Q: What does r2SCAN meta-GGA give for Sn3NbS2Se3 in P3m1 (remark: doubtful: it includes the strain energy of another functional's geometry)?
A: The enthalpy of formation is -0.4 eV per atom.

Q: What does PET-MAD-S 1.6 (machine-learned potential) give for CaBe2As2 in P-3m1?
A: The mean atomic volume is 18 Å³ per atom.

Task: estimate the DFT (PBEsol) result for Ti2NbCu6 in P6/mmm.
Answer: elastic stiffness constant C33 300.0 GPa, elastic stiffness constant C44 51.15 GPa, ν_VRH 0.306, longitudinal acoustic velocity (polycrystalline average) 5.708 km s⁻¹, polycrystalline shear wave velocity 3.019 km s⁻¹ and Debye temperature (elastic) 427.9 K

Q: What does MS-PBEl give for ScPdCuSn in F-43m?
A: The mean atomic volume is 17 Å³ per atom.

Task: estimate the SevenNet-l3i5 (machine-learned potential) result for Ba2MgIn3 in Cm (-1.5% biaxial strain in the (001) plane).
Answer: softest optical mode frequency at q = 0 (negative if unstable) 45.55 cm^-1

Q: What does optPBE-vdW give for NbWRu6Si4 in I4/mmm (at 4 GPa)?
A: The mean atomic volume is 13 Å³ per atom.

Q: What does DFT (PBEsol) give for WAlO4 in C2/m (remark: without LO-TO splitting)?
A: The top zone-centre optical mode is 874 cm^-1.

Q: What does DFT (PBEsol) give for InGaAl4N3P3 in Cm (+3% uniaxial strain along [100])?
A: The softest optical mode frequency at q = 0 (negative if unstable) is 88.22 cm^-1.

Q: What does HSE12s give for Fe2CoPd3 in P2/m?
A: The mean atomic volume is 15 Å³ per atom.

Q: What does DFT (PBEsol) give for Sc2TiGaC in P4/mmm?
A: The enthalpy of formation is -0.7 eV per atom.

Task: estimate the DFT (PBEsol) result for InSnSb in F-43m (remark: doubtful: the cell is unstable against strain in DFT).
Answer: elastic stiffness constant C11 37.27 GPa, elastic stiffness constant C12 42.44 GPa and elastic stiffness constant C44 -12.74 GPa

Task: estimate the HSE06 hybrid DFT result for Zr2Si2TeSe in P4mm (+1% biaxial strain in the (110) plane).
Answer: mean atomic volume 21 Å³ per atom

Q: What does r2SCAN meta-GGA give for Ba4N2HI in R-3m (on the lattice of Ba4N2HBr)?
A: The softest optical mode frequency at q = 0 (negative if unstable) is 28.38 cm^-1, the ε_∞ (isotropic average) is 5.902 and the isotropically averaged refractive index n(λ → ∞) is 2.429.

Task: estimate the M05-2X result for Tl2HSeBr in P2_1/m (+2.4% biaxial strain in the (001) plane).
Answer: computed VBM–CBM gap 4.4 eV

Q: What does DFT (PBEsol) give for Ba4N3F in Pm-3m?
A: The DOS within ~0.2 eV of E_F is 1.291 states/eV per atom.

Q: What does B3LYP give for rock-salt PbSe in Fm-3m (-2.4% uniaxial strain along [111])?
A: The mean atomic volume is 31 Å³ per atom.
Experimentally, unstrained PbSe (Fm-3m) has a volume of 28.67 Å³/atom (298 K, diffraction).

Task: estimate the r2SCAN+SOC result for Ba2Zn4Bi3P in C222 (+3% biaxial strain in the (001) plane, other dimensions held).
Answer: mean in-plane stress (negative in compression) 2.784 GPa

Task: estimate the HSE06 hybrid DFT result for YCd2PO6 in R-3.
Answer: computed VBM–CBM gap 3.7 eV

Task: estimate the r2SCAN meta-GGA result for Sr2Li2HfSe5 in C2/m.
Answer: incompressibility 43 GPa

Task: estimate the DFT (PBEsol) result for ordered Sn0.125Si0.875 in Pmm2 (remark: doubtful: two programs disagree under PBEsol).
Answer: mean κ_lat (T = 300 K) 35.15 W m⁻¹ K⁻¹ and orientation-averaged phonon thermal conductivity at 300 K for isotopically pure material 37.70 W m⁻¹ K⁻¹

Task: estimate the HSE12 result for Y3Sc3PtSi2 in P-62m.
Answer: DOS within ~0.2 eV of E_F 0.984 states/eV per atom

Q: What does MACE-MPA-0+D3(BJ) (machine-learned potential) give for ScIn3O4Cl2Br2 in Fmm2?
A: The enthalpy of formation is -1.9 eV per atom.

Task: estimate the HSE06+D3 result for BiSbTe2Br2 in Pm (on the lattice of BiSbTe2I2).
Answer: computed minimum direct band gap 1.718 eV

Task: estimate the r2SCAN meta-GGA result for tetragonal SiS2 (-1.6% biaxial strain in the (001) plane).
Answer: mean atomic volume 22 Å³ per atom
Experimentally, unstrained SiS2 (I-42d) has a volume of 21.34 Å³/atom (diffraction).